DFT results

| Crystal | Space group | System | Functional | Remark | Result | measured |
|---|---|---|---|---|---|---|
| trigonal Mg2P2Zn | P-3m1 | gap: HSE06, wavelength: 589, thickness: 500 | r²SCAN with independent particles and HSE06's gap, where absorption reaches 1 per μm | by direct transitions alone, 1.10 eV above the indirect gap | photon energy at which absorption reaches 1 per μm 2.49 eV | - |
| tetragonal C4NbTi3 | I4/mmm | - | DFT (r2SCAN) | - | magnetic moment 0.00 μB per atom | - |
| tetragonal VZn | P4/nmm | - | DFT (r2SCAN) | - | density 6.99 g/cm³; cohesive energy 3.03 eV/atom; states at Fermi level 0.76 per eV per atom | - |
| tetragonal Ca2H5Ir | I4mm | - | DFT (r2SCAN) | - | density 4.90 g/cm³; energy above competing phases -69 meV/atom; cohesive energy 3.59 eV/atom | Ca2H5Ir (fluorite-type metal lattice, Fm-3m): density 4.8 g/cm³ |
| CuZnMnO4 | Imma | - | r²SCAN+U | - | density 5.72 g/cm³; energy above competing phases 4 meV/atom | - |
| tetragonal K2PdCl4 (potassium palladium(II) chloride) | P4/mmm | - | hybrid DFT (HSE06) | - | theoretical least direct gap 3.16 eV | optical gap 1.83 eV (single crystal, 8 K, optical absorption) |
| CaMgS2 | P2/m | - | r²SCANh | - | theoretical band gap 3.91 eV | - |
| cubic Mg3NiO4 | Pm-3m | transition: Néel | r²SCAN+rVV10 fit to orders, Monte Carlo | - | Néel temperature by the fit to orders 525 K | - |
| Ti3NbAl2 | P-3m1 | - | DFT (PBE) | - | theoretical band gap 0.00 eV | - |
| KPt4P | P-1 | no spin | DFT (r2SCAN) | - | density 9.19 g/cm³; cohesive energy 4.80 eV/atom; states at Fermi level 0.274 per eV per atom | - |
| rhombohedral B2MgO6Sn2 | R-3 | - | hybrid DFT (HSE06) | - | theoretical least direct gap 3.97 eV | - |
| orthorhombic Al2MgNi | Cmcm | - | DFT (r2SCAN) | - | shear modulus 51 GPa; Young's modulus 130 GPa | - |